| Formula | Space group | Case | Method | Remark | Result | expt. |
|---|---|---|---|---|---|---|
| chalcopyrite AgGaS2 | I-42d | P substituting for Ag, 1 in 10 | WC | doubtful: it includes the strain energy of another functional's geometry | ΔE_sub 2.41 eV | - |
| Ru₂RhCo₃ | P3m1 | - | PBEsol | - | bulk modulus B0 271 GPa | - |
| MgBiS₂Br | C2/m | - | PET-OMat-S (machine-learned potential) | - | bulk modulus B0 33 GPa | - |
| Zr₆TiBi₂ | P31m | neutral Bi monovacancy, 27-atom simulation cell | HSE06 | doubtful: the average over energy may be far from the value at the Fermi level itself, and can even change the other way | DOS near EF (about ±0.4 eV) 0.583 states/eV per atom | - |
| Zr₅Sn₃S | P6₃/mcm | neutral Zr monovacancy (8-fold site), 36-atom simulation cell, with respect to the elemental phases | OFR2 | doubtful: it includes the strain energy of another functional's geometry | defect formation enthalpy ΔHf 2.71 eV | - |
| (101̄1) AlB2-type titanium diboride surface | - | 12.1 Å thick film | HSE06 | doubtful: it includes the strain energy of another functional's geometry | surface energy σ 3.40 J/m² | - |
| (100) Hf₅N₄ surface | I4/m | 10.6 Å thick film | PBEsol | - | work function 2.86 eV | - |
| Fe₃Al₂Si₃ | P1̄ | C substituting for Si (7-fold site), dopant: C, 4.17% | HSE12 | doubtful: the cell isn't fully relaxed | calculated widest band gap in the vicinity of the Fermi level 1.352 eV; calculated energy gap between occupied and unoccupied states 1.352 eV | undoped Fe3Al2Si3 (P-1): band gap 0.18 eV (polycrystal, Arrhenius plot of resistivity) |